Simulation summary

orthorhombic europium erbium sulfide (EuEr2S4) (#62) was studied in DFT-r2SCAN, where its ΔEf equals -2.46 eV atom⁻¹.
Within r²SCAN+rVV10, tetragonal BaAg2SiSe4 (#121) is found to have a ΔEf of -0.92 eV atom⁻¹.
cubic lanthanum magnesium oxide (La3MgO) (#221) was studied in DFT-r2SCAN, where its ΔEf equals -1.31 eV atom⁻¹.
Within DFT-r2SCAN, SrMgCl4 (I41/a) is found to have a ΔEf of -2.48 eV atom⁻¹.
orthorhombic copper chromium hafnium selenide (CuCrHfSe4) (#74) was studied in DFT-r2SCAN, where its ΔEf equals -1.02 eV atom⁻¹.
Within DFT-r2SCAN, tetragonal samarium indium germanide (Sm2InGe2) (#127) is found to have a ΔEf of -0.85 eV atom⁻¹.
Within DFT-r2SCAN, orthorhombic copper rhodium tin sulfide (CuRhSnS4) (#74) is found to have a ΔEf of -0.59 eV atom⁻¹.
Within DFT-HSE06, trigonal AlGeP (#156) is found to have a ΔEf of -0.43 eV atom⁻¹.
Within DFT-r2SCAN, orthorhombic Rh-Pt compound Rh13Pt3 (#38) is found to have a ΔEf of -0.01 eV atom⁻¹.
rhombohedral Zn-Al compound Zn4Al (#166) was studied in DFT-r2SCAN, where its ΔEf equals 0.03 eV atom⁻¹.
Within r²SCANh, monoclinic Na2Ti6O13 (sodium hexatitanate) (#12) is found to have a ΔEf of -3.19 eV atom⁻¹. Measurements on it find a formation enthalpy of -6320 kJ/mol, or -3.12 eV/atom (powder, 298.15 K, hydrofluoric acid solution calorimetry).
orthorhombic Pt-Cu-Al compound Pt3Cu3Al2 (#47) was studied in DFT-PBEsol, where its ΔEf equals -0.59 eV atom⁻¹.
monoclinic BaMn2Si2O7 (#15) was studied in r²SCAN+U, where its ΔEf equals -2.87 eV atom⁻¹.
orthorhombic chromium aluminum boride (Cr3AlB4) (#47) was studied in DFT-r2SCAN, where its ΔEf equals -0.38 eV atom⁻¹.
monoclinic bismuth magnesium oxide (Bi4MgO9) (#13) was studied in DFT-HSE06, where its ΔEf equals -1.11 eV atom⁻¹.
dmitryivanovite (monocalcium aluminate) was studied in DFT-r2SCAN, where its ΔEf equals -3.32 eV atom⁻¹. Experiment gives it a formation enthalpy of -556.18 kcal/mol (298 K).
monoclinic neodymium molybdenum oxide (Nd2Mo3O12) (#15) was studied in DFT-HSE06, where its ΔEf equals -2.52 eV atom⁻¹.
Within DFT-r2SCAN, tetragonal calcium titanium oxide (Ca3Ti2O7) (#139) is found to have a ΔEf of -3.37 eV atom⁻¹. In the lab, Ca3Ti2O7 (Cmc21) shows a formation enthalpy of -3950.5 kJ/mol (298 K).
Within DFT-r2SCAN, orthorhombic calcium titanium nitride (CaTi2N3) (#71) is found to have a ΔEf of -1.61 eV atom⁻¹.
hexagonal scandium zirconium boride (Sc3ZrB8) (#191) was studied in DFT-r2SCAN, where its ΔEf equals -0.94 eV atom⁻¹.
Within optB86b-vdW, Pt4Ag (R-3m) is found to have a ΔEf of 0.00 eV atom⁻¹.
Within DFT-r2SCAN, Sc2VO5 (P1) is found to have a ΔEf of -3.40 eV atom⁻¹.
Within r²SCANh, trigonal GeSb4Se4 (#164) is found to have a ΔEf of -0.16 eV atom⁻¹.
monoclinic In3Te2Se2 (#12) was studied in DFT-PBEsol, where its ΔEf equals -0.37 eV atom⁻¹.
hexagonal barium iron tungsten oxide (Ba3Fe2WO9) (#186) was studied in r²SCAN+U, where its ΔEf equals -2.59 eV atom⁻¹.
triclinic lithium manganese titanium oxide (Li4Mn3Ti5O16) (#1) was studied in r²SCAN+U, where its ΔEf equals -2.79 eV atom⁻¹.
Within DFT-r2SCAN, Dy2Fe14Al3 (R3m) is found to have a ΔEf of -0.13 eV atom⁻¹.
Within DFT-r2SCAN, tetragonal lanthanum platinum oxide (La2PtO4) (#139) is found to have a ΔEf of -2.77 eV atom⁻¹.
monoclinic barium calcium phosphide (Ba2CaP2) (#14) was studied in DFT-HSE06, where its ΔEf equals -1.21 eV atom⁻¹.
Within DFT-r2SCAN, triclinic Li2W2O7 (lithium ditungstate) (#2) is found to have a ΔEf of -2.38 eV atom⁻¹.
monoclinic silver iridium oxide (Ag2IrO4) (#12) was studied in DFT-r2SCAN, where its ΔEf equals -0.50 eV atom⁻¹.
Within DFT-HSE06, monoclinic Ho2C2Te (#12) is found to have a ΔEf of -0.84 eV atom⁻¹.